Calculated properties

When the (100) surface of tetragonal hafnium oxide (3.6 Å film) is calculated with WC, the theoretical smallest direct gap is 3.853 eV. When bulk HfO2 (monoclinic, P21/c) is measured, the smallest direct gap is 5.61 eV (powder, 300 K, diffuse reflectance). When a (0001)-cut slab of cadmium metastannate (CdSnO3) (about 15 Å thick (on the ordered crystal's own axes), with Mg for the outermost Cd) is calculated with PBE+D3, the theoretical smallest direct gap is 1.828 eV. When the (11-20) surface of trigonal GaAl2P3 (space group P3m1) (5.8 Å film) is calculated with DFT-PBE, the theoretical smallest direct gap is 0.625 eV. When the (100) surface of orthorhombic titanium orthosilicate (TiSiO4) (space group Cmmm) (12.6 Å film) is calculated with PBEsol+U, the theoretical smallest direct gap is 1.801 eV. We ran HSE06@PBE on a sheet of ZnCl2 (space group R-3m) (4 layers) and found that its theoretical smallest direct gap is 5.788 eV. We ran HSE06@PBE on monoclinic ordered ZnS0.5Se0.25Te0.25 (space group Cm) and found that its theoretical smallest direct gap is 1.789 eV. We ran optB88-vdW on the (110) surface of orthorhombic tantalum pentoxide (Ta2O5) (space group Cmmm) (11.1 Å film) and found that its theoretical smallest direct gap is 2.694 eV. In the lab, bulk Ta2O5 (Amm2) shows a band gap of 4.0 eV (powder, diffuse reflectance). When the (11-20) surface of InGaP2 (space group P3m1) (6.0 Å film) is calculated with r²SCAN+D3(BJ), the theoretical smallest direct gap is 1.624 eV. As measured, bulk InGaP2 (alloy, F-43m) has a band gap of 1.9 eV (295 K). When rhombohedral ordered Mg0.5Zn0.5Se (space group R3m) is calculated with DFT (LDA), the theoretical smallest direct gap is 1.256 eV. We ran PBE0@PBE on the (10-10) surface of wurtzite zinc telluride (space group P63mc) (11.3 Å film) and found that its theoretical smallest direct gap is 3.092 eV. When ZnTe (P63mc) is measured, the band gap is 2.3 eV (nanostructure, micro-photoluminescence of single nanowires at room temperature). We ran HSE06@PBE on the (010) surface of β-silver aluminate (3.4 Å film) and found that its theoretical smallest direct gap is 3.005 eV. When the (100) surface of orthorhombic ordered Ge0.5Si0.5O2 (space group Pmn21) (4.2 Å film) is calculated with HSE06@PBE, the theoretical smallest direct gap is 2.071 eV. We ran PBEsol+D3 on β-NaFeO2-type zinc germanium nitride and found that its theoretical smallest direct gap is 1.869 eV. Experimentally, it has a band gap of 3.2 eV. When the (100) surface of tetragonal zirconia (ZrO2) (space group P42/nmc) (9.0 Å film) is calculated with HSE06@PBE, the theoretical smallest direct gap is 4.967 eV. When ZrO2 (tetragonal, P42/nmc) is measured, the smallest direct gap is 5.87 eV (film, nanostructure, 5 nm layers in Al2O3 nanolaminate, Al2O3 absorption subtracted, optical transmission and reflection). When a 2D sheet of CdI2-type tin diselenide (4 layers) is calculated with PBE+D3(BJ), the theoretical smallest direct gap is 0.883 eV. In experiments on bulk SnSe2 (P-3m1), the smallest direct gap is 1.62 eV (optical measurement). When a (001)-cut slab of lead sulfide (PbS) (about 15 Å thick, with Zn for the outermost Pb) is calculated with DFT-HSE06 (remark: doubtful: the gap is so narrow that the bands may be crossed or inverted), the theoretical smallest direct gap is 0.904 eV. When GaAl2P2As (space group Imm2) is calculated with DFT-PBE, the theoretical smallest direct gap is 1.603 eV. When the (0001) surface of rhombohedral indium oxide (4.9 Å film) is calculated with DFT-PBEsol, the theoretical smallest direct gap is 1.263 eV. When bulk In2O3 (cubic, Ia-3) is measured, the band gap is 2.8 eV. We ran HSE06@PBE on the (010) surface of Na2ZnGeO4 (space group C2221) (7.7 Å film) and found that its theoretical smallest direct gap is 3.926 eV. When the (11-20) surface of rhombohedral HfSiC2 (space group R3m) (8.2 Å film) is calculated with GLLB-SC, the theoretical smallest direct gap is 1.885 eV. We ran PBE0@PBE on cubic diamond (carbon) and found that its theoretical smallest direct gap is 7.589 eV. When it is measured, the smallest direct gap is 7.4 eV (diamond, 300 K). When α-cristobalite SiO2 (space group P41212) is calculated with DFT-PBEsol, the theoretical smallest direct gap is 5.409 eV. In the lab, SiO2 (P42/mnm) shows an optical gap of 8.75 eV (single crystal, 290 K, optical absorption threshold). We ran PBE0@PBE on the (100) surface of monoclinic ordered In0.8Al0.2P0.4As0.6 (space group C2) (18.7 Å film) and found that its theoretical smallest direct gap is 2.114 eV. When a (001)-cut slab of Al2Si2O7 (about 9 Å thick (on the ordered crystal's own axes), with Ga for the outermost Al) is calculated with DFT-HSE06, the theoretical smallest direct gap is 5.768 eV. We ran BLYP on β-copper(I) chloride and found that its theoretical smallest direct gap is 0.656 eV. In the lab, CuCl (F-43m) shows an optical gap of 3.2 eV (Z3 exciton absorption). We ran DFT-PBEsol on the (110) surface of tetragonal ordered Mg0.5Zn0.5O (space group P4/mmm) (6.3 Å film) and found that its theoretical smallest direct gap is 2.748 eV. As measured, Mg0.5Zn0.5O (alloy, P63mc) has a band gap of 4.5 eV (film). We ran HSE06@PBE on tetragonal Na2HgO2 (space group I4/mmm) and found that its theoretical smallest direct gap is 3.279 eV. We ran DFT-PBEsol on the (100) surface of SnSi3 (space group Pmn21) (4.0 Å film, hydrogen-capped) and found that its theoretical smallest direct gap is 1.926 eV. We ran DFT (LDA) on a 2D sheet of monoclinic BiSbTe3 (space group C2/m) (1 layer) and found that its theoretical smallest direct gap is 1.000 eV. When cubic aluminum arsenide is calculated with DFT-HSE06, the theoretical smallest direct gap is 2.627 eV. When AlAs (F-43m) is measured, the smallest direct gap is 3.13 eV (Gamma-Gamma). We ran HSE06@PBE on the (10-10) surface of w-BN (space group P63mc) (6.6 Å film) and found that its theoretical smallest direct gap is 6.068 eV. Measurements on BN (hexagonal (layered), P63/mmc) find a smallest direct gap of 6.42 eV (film, 300 K, photocurrent excitation spectroscopy). We ran DFT-HSE06 on the (11-20) surface of trigonal ordered Cd0.5Hg0.5S0.5Te0.5 (space group P3m1) (8.7 Å film) and found that its theoretical smallest direct gap is 1.834 eV.